[r2SCAN+rVV10] CsCd2F5·2H2O (Immm), (011) surface: surface energy per unit area = 0.45 J/m^2
[r2SCAN meta-GGA] FeCoSb (I4/m, tetragonal): volume per atom = 17.9 Å3/atom
[r2SCAN meta-GGA] BaCaPd4Si4 (Pmma, orthorhombic): formation energy from the elements = -0.74 eV atom⁻¹
[HSE06 hybrid DFT] Cs2InAlO4 (I-4, tetragonal): calculated electronic band gap = 4.53 eV
[r2SCAN meta-GGA] Sr3SiO5 (P4/ncc, tetragonal), (101) slab: r2SCAN energy change on adsorption of H2 without dissociation = -0.16 eV
[HSE06 hybrid DFT] MnTiO3-I: formation energy from the elements = -2.75 eV atom⁻¹; vs experiment: formation enthalpy -2.8162 eV/atom (pyrophanite, 298.15 K)
[r2SCAN meta-GGA] Ti3CrC4 (Cmmm): volume per atom = 9.8 Å3/atom
[r2SCAN meta-GGA] LiScTiO4 (P4_122, tetragonal): calculated electronic band gap = 4.28 eV
[an optimally tuned hybrid (PBE-based, with a spin-orbit correction)] Sr3Al(BO3)3 (R-3, rhombohedral): calculated difference between the minimum direct gap and the fundamental gap with the optimally tuned hybrid functional = 0.13 eV
[r2SCAN+rVV10] Mn2GeTe4 olivine: formation energy from the elements = -0.32 eV atom⁻¹
[r2SCAN meta-GGA] Fe2GeSi (P4/mmm, tetragonal): net magnetic moment μ = 0.00 μB per atom; vs experiment: FeSi0.5Ge0.5 (alloy, cubic FeSi type, P213): saturation moment per atom 0.1 μB (polycrystal, 5 K, spontaneous moment, SQUID magnetometry)
[r2SCAN+rVV10] As2Te3 (Pnma, orthorhombic): calculated smallest valence-to-conduction band separation at the same k-point = 0.43 eV; vs experiment: As2Te3 (alpha, monoclinic, C2/m): band gap 0.46 eV